crystal  space group  system  lab value  theory  ionization potential [eV]
CdZnTe₂  -  slab cut parallel to the (112̄0) plane, t_film ≈ 9 Å, surface ∥ parent {110}_cubic, outermost Te → S  -  GGA-PBEsol  5.44
rutile TiO₂  -  (1 1 0) surface, 9.7 Å thick film  ionisation energy 8 eV ((110) face)  PBEsol+U  7.20
beta-GaSe  P6₃/mmc  two-dimensional (2D) nanosheet, 4 layers thick  GaSe (P-6m2): ionisation energy 5.4 eV (ultraviolet photoemission in ultrahigh vacuum)  HSE06@PBE  5.60
ScHO₂  Cmc2₁  two-dimensional (2D) nanosheet, 3 layers thick  -  HSE06  6.35
Mg₂SSe  P3m1  (112̄0) surface, 4.1 Å thick film  -  GGA-PBEsol  6.02
low cristobalite (SiO₂)  -  (0 0 1) surface, 8.8 Å thick film  SiO2 (amorphous): ionisation energy 9.4 eV  GGA-PBE  8.05
CoF2  P42/mnm  (100) surface, 4.6 Å film  -  GGA-PBEsol  5.63
cubic PbF₂  -  (1 1 1) surface, 13.8 Å thick film  -  LDA  7.00